Computed values

- tetragonal Mo2IrCo (P4/mmm): v2-sregTM calculated band gap 0.00 eV
- CdP2 (Pna21): DFT-LDA calculated band gap 1.31 eV [experiment: CdP2 (P43212): band gap = 2.06 eV (single crystal, 300 K)]
- Sc3BiN (Pm-3m): r2SCAN+SOC calculated band gap 0.00 eV
- trigonal HgZn3Se3Te (P3m1): HSE06 hybrid DFT calculated band gap 0.24 eV
- tetragonal ZrZn2Sb (I-4m2): HSEsol calculated band gap 0.00 eV
- tetragonal CaAuAs (P4/nmm): r2SCAN+D3(BJ) calculated band gap 0.00 eV
- triclinic C6H4ClN3 (P-1): optB86b-vdW calculated band gap 2.72 eV
- tetragonal WCrPd4 (P4/mmm): PBEsol+SOC (remark: not the ground state; doubtful) calculated band gap 0.00 eV